Computed values

According to PBE+U, Ni2SiO4 (Fd-3m, no. 227) has a V/N of 9.7 A^3/atom. In the lab, it shows a volume of 9.30 Å³/atom (293 K, diffraction). At the HSEsol level, δ-CsSnI3 shows an a of 10.429 angstrom, a b lattice parameter of 4.693 angstrom and a lattice parameter c of 17.588 angstrom. In the lab, CsSnI3 (Pnma) shows a = 10.35, b = 4.763, c = 17.684 Å (300 K, diffraction, on the paper's own axes). At the AM05 level, Pd2Si (P-62m) shows a V/N of 13.8 A^3/atom. In the lab, it shows a volume of 13.94 Å³/atom (diffraction). At the r2SCAN level, B2 YCu shows an a of 3.463 angstrom. Experiment gives YCu (Pm-3m) a = 3.476 Å (CsCl type, 298 K).